Compound & Symmetry & System & Functional & Bulk modulus K [GPa] & experimental value \\
\hline
double perovskite CaBa$_2$TeO$_6$ & - & - & PBEsol & 116 & - \\
AsScSeTe$_2$ & R3m & - & LDA & 51 & - \\
Hf3ZrN4 & Cmmm & - & SevenNet-0 (machine-learned potential) & 275 & - \\
TaMnRhAl & F-43m & - & PBE & 219 & - \\
Zr$_5$TaC$_4$Si$_2$ & P$\bar{3}$m1 & - & PET-OMat-S (machine-learned potential) & 171 & - \\
SnOS & P2$_1$3 & - & PBE & 93 & - \\
CdAlS2Cl & P2/m & - & MACE-MPA-0 (machine-learned potential) & 40 & - \\
cadmium selenide & Fm$\bar{3}$m & NaCl-type starting structure & PBE+D3(BJ) & 69 & bulk modulus = 74 GPa (6-coordinate, high-pressure phase) \\
In$_3$Se$_2$S & Cm & - & SevenNet-0+D3(BJ) (machine-learned potential) & 35 & - \\
nickel & Fm$\bar{3}$m & - & optB86b-vdW & 212 & bulk modulus = 190.3 GPa (mean of published measurements) \\
Fe5Co3Pt2 & R-3m & - & EAM (force field) & 227 & - \\
zinc silicon nitride & P3m1 & - & PBEsol & 184 & - \\
rubidium aluminate & Fd$\bar{3}$m & - & WC & 95 & - \\
α-tin & Fd$\bar{3}$m & - & WC & 43 & bulk modulus = 42.5 GPa (semiconducting form) \\
Sn$_2$ZnCdO$_6$ & R3 & - & SevenNet-l3i5 (machine-learned potential) & 130 & - \\
TaNbMo2 & Pmmm & - & PET-OMat-S (machine-learned potential) & 216 & - \\
Cd4SSeTe2 & No. 6 & - & Stillinger-Weber (force field) & 49 & - \\
Co$_2$Nb & Fd$\bar{3}$m & - & PET-OMat-S (machine-learned potential) & 202 & - \\
rock-salt HfN & Fm-3m & - & SCAN & 292 & bulk modulus = 260 GPa \\
Ge2SSe & R-3m & - & PBEsol & 68 & - \\
Ti$_8$Si$_5$Ge$_3$ & Pm & - & MACE-MPA-0 (machine-learned potential) & 117 & - \\
GaIn$_3$P$_3$Sb & Pmm2 & - & PET-OMat-S (machine-learned potential) & 53 & - \\
WMo$_2$TaAs$_6$ & Cm & - & PET-MAD-S 1.6 (machine-learned potential) & 98 & - \\
SnSi$_2$C$_3$ & Imm2 & - & PET-MAD-S 1.6 (machine-learned potential) & 188 & - \\